DFT results

[hybrid DFT (HSE06)] Cu2(PO4)(OH) in P21/c: calculated minimum direct band gap = 3.83 eV [expt.: Cu2(PO4)(OH) (Pnnm): band gap 3.2 eV (powder)]